[LDA] Cr3AlO4Cl4, two-dimensional crystal: ionization potential = 5.67 eV
[HSE06] silver monochloride, thin film exposing the (110) face, roughly 10 angstroms thick: electron affinity = 4.01 eV
[r²SCAN+D3(BJ)] ordered BiSI0.75Cl0.25 (space group Pm, no. 6): density = 6.388 g/cm³, mean distance to the nearest neighbour = 2.773 Å, lattice constant a = 8.506 Å, lattice constant b = 4.128 Å, lattice constant c = 10.22 Å, β of the conventional cell = 90.99 °
[PBE] NiAs-type chromium monoantimonide(11-20) surface, 4.0 Å thick layer: work function = 5.11 eV
[rev-vdW-DF2] ZrRuN2(11-20) surface (space group R-3m, no. 166), 4.9 Å thick layer: work function = 4.35 eV
[PBE] ordered Ga0.4Al0.6P0.8As0.2 (space group R3m, no. 160): elastic constant C13 = 37.08 GPa, elastic constant C33 = 156.6 GPa, elastic constant C44 = 41.40 GPa
[PBEsol] NiCu3(110) surface (space group Pmmm, no. 47), 8.3 Å thick layer (remark: doubtful): density of states within about 0.2 eV of the Fermi level = 0.625 states/eV per atom
[SevenNet-l3i5 (machine-learned potential)] BaSr2HfTi2O9 (space group P-3m1, no. 164) (remark: doubtful: the cell and its end members may not have kept one structure): energy of mixing from Ba3HfTi2O9 and Sr3HfTi2O9 in the P-3m1 structure = 4.047 meV/atom
[LDA] AuAl(010) surface (space group P21/m, no. 11), 5.2 Å thick layer (remark: doubtful: it includes the strain energy of another functional's geometry): surface energy = 1.23 J/m²
[PBE+D3(BJ)] tin monocarbide (space group R3m, no. 160), neutral Sn vacancy (site 2 of 4), C-rich limit, 32-atom supercell (remark: doubtful: it includes the strain energy of another functional's geometry): formation energy = 3.83 eV
[PBE+D3(BJ)] Hg2GeO4 (space group Fddd): mean electron effective mass = 0.45 electron masses
[PBEsol] ordered Mg0.875Zn0.125O (space group Cmmm, no. 65), neutral Mg vacancy (site 3 of 4), simulation box of 64 atoms: net spin moment of the cell = 1.99 μB, largest spin moment on one atom = 0.191 μB
[LAK] SnSSe (space group P3m1), P substituting for Se (site 2 of 3), 1 in 12 (remark: doubtful: the moment doesn't fit the electron count, so bands are partly filled on this k-mesh): calculated widest gap near the Fermi level = 0.840 eV, calculated gap between filled and empty levels = 0.000 eV [measured: SnSSe (alloy, P-3m1): band gap = 1.59 eV (nanostructure, diffuse reflectance)]
[PBEsol] YGaO3(001) surface (space group C2/m, no. 12), 6.0 Å thick layer: mean distance to the nearest neighbour = 1.897 Å, distance between the film's outermost nuclei = 4.788 Å, shortest distance between two atoms = 1.781 Å
[PET-OMat-S (machine-learned potential)] Zr3CN (space group R-3, no. 148), neutral C-on-N antisite defect, relative to the pure elements, supercell of 30 atoms: formation energy = 1.99 eV
[PBE] NbWAl10 (space group P312, no. 149), Ta-on-Nb substitution, sublattice concentration 1/4: lattice constant a = 4.951 Å, lattice constant c = 8.981 Å, mean distance from the doped site to its 12 nearest neighbours = 2.832 Å, change in volume per atom = -0.007 %
[PBE] PdNi2(100) surface (space group Immm, no. 71), 5.3 Å thick layer: mean distance to the nearest neighbour = 2.479 Å, distance between the film's outermost nuclei = 3.982 Å, shortest distance between two atoms = 2.453 Å
[PBEsol] In3Ga3As2P4 (space group Cm): mean distance from As to its 4 nearest neighbours = 2.535 Å, mean distance from P to its 4 nearest neighbours = 2.460 Å
[LDA] HgSbS3 (space group P-1, no. 2) (remark: without LO-TO splitting): highest zone-center phonon frequency = 364 cm⁻¹
[PBEsol] CoPtCu(11-20) surface (space group P3m1, no. 156), 5.3 Å thick layer: net magnetic moment = 0.72 μB per atom
[PBEsol] ordered TiSe0.5S0.5(11-20) surface (space group P-6m2, no. 187), 11.5 Å thick layer: work function = 3.81 eV
[PBEsol] wurtzite gallium(III) antimonide (space group P63mc, no. 186): lattice constant a = 4.306 Å, lattice constant c = 7.098 Å, density = 5.579 g/cm³, mean distance to the nearest neighbour = 2.642 Å, shortest distance between two atoms = 2.642 Å [measured: GaSb (zincblende, F-43m): density = 5.62 g/cm³]
[r²SCAN] PbSnSe2 (space group R-3m), (11-20) surface, 8.5 Å film (remark: doubtful: it includes the strain energy of another functional's geometry): surface energy = 0.24 J/m²
[MACE-MPA-0+D3(BJ) (machine-learned potential)] zinc germanium dinitride (space group R3m, no. 160): bulk modulus = 153 GPa